Crystal  Symmetry  Case  Functional  Volume per atom [Å³ per atom]  measured
ordered Al0.25In0.25Ga0.5As  Pc  2 + 2 superlattice  CHGNet 0.3.0 (machine-learned potential)  25.1  -
GaPdZr  P63/mmc  -  DFT-r2SCAN  17.0  -
Tl6Zr  Fm-3m  -  PET-MAD-S 1.6 (machine-learned potential)  27.7  -
Ti6InSn  P21/m  2 + 2 superlattice  MACE-MPA-0 (machine-learned potential)  18.1  -
ordered Ba0.5Ca0.5Ag2  Pmmm  1 + 1 superlattice  SevenNet-0 (machine-learned potential)  27.3  -
Pd2Ti  I4/mmm  -  optPBE-vdW  15.7  -
Bi2LuYO8  C2  1 + 1 superlattice  SevenNet-l3i5 (machine-learned potential)  13.4  -
AlRbAs  C2/m  -  PET-OMat-S+D3(BJ) (machine-learned potential)  27.1  -
Hf2Ta2WRu  Pmm2  2 + 2 superlattice  MACE-MPA-0 (machine-learned potential)  18.1  -
RuMoSi  Pnma  -  DFT-PBEsol  13.8  -
NbSeS  R3m  2 + 2 superlattice  rVV10  21.3  -
Mg2Ca6CN  P4/mmm  1 + 1 superlattice  DFT-r2SCAN  26.3  -
MoSi2-type AlAu2  -  -  EAM (force field)  17.4  -
PbSeS  P4/mbm  1 + 1 superlattice  DFT-r2SCAN  25.6  -
cubic TiCaO3  -  -  rigid-ion Morse (force field)  11.4  TiCaO3 (Pnma): volume 11.18 Å³/atom (diffraction)
AlTi2O  P63/mmc  -  r²SCAN+D3(BJ)  12.6  -
ordered Sc0.5Al0.25Ga0.25N  Pm  3 + 3 superlattice  DFT-r2SCAN  12.5  -
D023 Al3Zr  -  -  DFT-PBEsol  17.1  volume 17.26 Å³/atom (diffraction)
GaHg2CuSe2S2  Fmm2  1 + 1 superlattice  GAM  26.0  -
GaWNb  I4mm  -  DFT-r2SCAN  16.3  -
Al4CuNiCo2  Pmm2  -  DFT-PBEsol  11.7  -
InBiAsP  R3m  1 + 1 superlattice  DFT-PBEsol  23.4  -
chalcopyrite AlCuS2  -  -  PET-OMAD-S (machine-learned potential)  18.0  volume 18.57 Å³/atom (diffraction)
CoNiCuSn  Pm  2 + 2 superlattice  PET-OMat-S (machine-learned potential)  13.3  -